revTPSS predicts that CdSiN₂ (P6̄m2) (at the lattice parameters of ZnSiN₂) has a calculated bandgap of 0.00 eV. r2SCANh predicts that Hf₂ZrMoO₈ (Amm2) has a calculated bandgap of 2.69 eV. HSEsol gives Sr₃HfTi₂O₉ (P4/mmm) (under an applied pressure of 7.5 GPa) a calculated bandgap of 3.33 eV. Measurements on Ca3Cu2O4Cl2 (I4/mmm) find a band gap of 1.4 eV (single crystal, 77 K, scanning tunnelling spectroscopy). DFT-PBE gives Ca₃Cu₂O₄Cl₂ (I4/mmm) a calculated bandgap of 0.00 eV.